Simulation summary

In experiments on Y5Pb3 (P63/mcm), the formation enthalpy is -519 kJ/mol (give or take 0.037, by direct synthesis calorimetry). With rev-vdW-DF2, we obtain for Y5Pb3 in P63/mcm an energy of formation of -0.63 eV per atom.